Task: estimate the LAK result for a Nb-for-Ti substitution (Nb$_{Ti}$) (6-fold site) in Ti$_3$C$_2$Ge MAX phase (1 out of 24).
Answer: density of states N(E) averaged over approximately E$_F$ ± 0.4 eV 0.298 states/eV per atom

Task: estimate the PBE result for WC-type molybdenum phosphide.
Answer: average volume per atom 15 Å3/atom
Experimentally, it has a volume of 14.35 Å³/atom (diffraction).

Task: estimate the PBE+D3 result for a neutral As vacancy (next to 2 Al and 2 Ga) in Ga4Al2P3As3 (Cm) (36-atom cell).
Answer: calculated maximum bandgap in the neighbourhood of the Fermi energy 0.264 eV and calculated HOMO-LUMO energy gap ΔE$_{HL}$ 0.000 eV

Task: estimate the HSE06@PBE result for a thin (001)-oriented layer of hafnium oxide (thickness: approx. 8 Å).
Answer: calculated band gap E$_g$ 4.8 eV